Computed values

- LaYSc2Ge2O10 (C2): rVV10 (remark: doubtful: it includes the strain energy of another functional's geometry) ΔE_f -3.01 eV/atom
- HfW3C2As2 (P3m1): DFT-PBEsol lowest zone-center optical phonon frequency (negative if imaginary) 65.36 cm-1
- TiHf2CN2 (I4mm): r²SCAN+SOC near-Fermi-level density of states (DOS, window half-width ≈ 0.2 eV) 0.313 states/eV per atom
- Y2Au3Si (R-3m): DFT-r2SCAN calculated band gap 0.00 eV
- Ga2AlN3 (I-4m2), +0.8% uniaxial strain along [110]: PET-OMAD-S (machine-learned potential) Tr(κ_L)/3 at room temperature 100.1 W/m·K, phonon thermal conductivity perpendicular to the c-axis at room temperature 112.5 W/m·K, average κ_L at room temperature (isotopically pure) 108.3 W/m·K
- MoN (P63/mmc): vdW-DF3-opt1 mean atomic volume 9.9 Å³/atom; vs lab value: MoN (P63mc): volume 10.01 Å³/atom (diffraction)
- Cd2Sn2P3Sb (C2), +4.5% biaxial strain in the (010) plane, other dimensions held: DFT-r2SCAN (remark: without LO-TO splitting) highest phonon wavenumber at q = 0 (without LO–TO splitting) 286 cm-1
- CsRbAuSb (P21/m): B3LYP calculated minimum direct band gap 1.951 eV